HISS predicts that a (001) thin film of Ni$_2$Al$_5$ (thickness: approx. 10 Å) has a calculated electronic band gap of 0.00 eV.

DFT (PBEsol) predicts that D022 vanadium trialuminide [I4/mmm] has a cell parameter a of 3.738 Å and a lattice parameter c of 8.246 Å. In the lab, it shows a = 3.777, c = 8.324 Å (powder X-ray diffraction).

optB88-vdW predicts that tantalum substituting for vanadium (site 3 of 4) in V$_2$Nb$_2$C$_3$Si [P3m1] (doped with 25% tantalum) has a density of electronic states g(E) within roughly 0.4 eV on either side of the Fermi level of 0.507 states/eV per atom.

HSEsol predicts that cobalt phosphoselenide (001) [P2$_1$3] (d$_{slab}$ = 8.3 Å) has a calculated electronic band gap of 0.94 eV.

DFT (r2SCAN) predicts that a neutral K vacancy (12-fold site) in KIO3 [R3] (40-atom cell, from the pure elements) has a formation energy E$_f$ of 5.09 eV.

r²SCAN+SOC gives gold substituting for germanium in orthorhombic copper germanium selenide [Imm2] (site fraction 1/5) a density of electronic states g(E) within roughly 0.4 eV on either side of the Fermi level of 0.318 states/eV per atom.

DFT (r2SCAN) predicts that strontium substituting for yttrium (15-fold site) in Y$_5$As$_3$ [P6$_3$/mcm] (site fraction 1/20) has a substitution energy E$_{sub}$ of 0.66 eV.

HISS predicts that Cs$_2$NiCl$_5$ (100) [I4mm] (d$_{slab}$ = 18.0 Å) has a calculated electronic band gap of 2.07 eV.